IrNiGe4 (P4/mmm)
functional: DFT (PBEsol)
DOS within ~0.4 eV of E_F: 0.321 states/eV per atom
Γ-point frequency of the computational cell's topmost phonon branch: 240.2 cm⁻¹

zinc metagermanate (ZnGeO3) (Amm2)
functional: hybrid DFT (HSE06)
computed band gap E_g: 3.37 eV

VGeBi (I4mm)
functional: DFT (LDA)
lowest optical-branch frequency at the BZ center (negative for an imaginary mode): 71.32 cm⁻¹

AgTeF6 (Fm-3m), +2.4% biaxial strain in (111), no Poisson relaxation
functional: hybrid DFT (HSE06)
remark: without LO-TO splitting
highest phonon wavenumber at q = 0 (without LO–TO splitting): 498 cm⁻¹

WMoRu5Cu (Amm2)
functional: SevenNet-0 (machine-learned potential)
volume per atom: 14.3 A^3/atom

NaAgCdSnS4 (I-4)
functional: vdW-DF3-opt2
remark: doubtful
hole effective mass (harmonic mean over directions): 0.488 m_0

Ba2SrO3 (Immm)
functional: WC
m_e*: 0.47 m_0

Pb2SiGe3 (Imm2), on the lattice of Sn2SiGe3
functional: hybrid DFT (HSE06)
DOS within ~0.2 eV of E_F: 0.114 states/eV per atom

MgZn7S6O2 (P3m1)
functional: DFT (LDA)
volume per atom: 17.0 A^3/atom

barium hexafluorotitanate (BaTiF6) (R-3m)
functional: DFT (r2SCAN)
cell length a: 7.407 Å
lattice constant c: 7.223 Å
ρ_calc: 4.342 g/cm^3
average nearest-neighbour interatomic distance: 1.985 Å
distance from titanium to the closest atom in its first coordination shell: 1.871 Å
longest Ti–X distance (X = first-shell neighbor): 1.871 Å
observed: a = 7.368, c = 7.252 Å (single crystal, single-crystal X-ray diffraction)

TiHf2B6 (P6/mmm)
functional: DFT (PBEsol)
DOS within ~0.2 eV of E_F: 0.119 states/eV per atom
VRH shear modulus G: 256.5 GPa
modulus of elasticity (Hill average): 579.3 GPa
C11: 633.8 GPa
C12: 65.83 GPa
C13: 123.6 GPa

NbRu3 (Pmm2)
functional: optB88-vdW
volume per atom: 14.8 A^3/atom

Ti2MoSb (P4/mmm)
functional: DFT (LDA)
DOS within ~0.2 eV of E_F: 0.785 states/eV per atom
Fermi-surface average of v_F: 3.279 10⁵ m/s

Sn2CN4 (Aea2), +1.2% uniaxial strain along [001]
functional: DFT (r2SCAN)
low-frequency dielectric constant: 10.8

pyrochlore-type scandium disilicate, -1% biaxial strain parallel to (111)
functional: MACE-MPA-0 (machine-learned potential)
energy difference ΔE with respect to the unstrained lattice: 2.420 meV/atom
⟨σ_∥⟩ (tension positive): -4.212 GPa

NiCu (Pmmn)
functional: hybrid DFT (HSE06)
DOS within ~0.4 eV of E_F: 0.309 states/eV per atom
near-E_F spin polarization: -24.87 %
maximum site-projected spin moment: 0.931 μB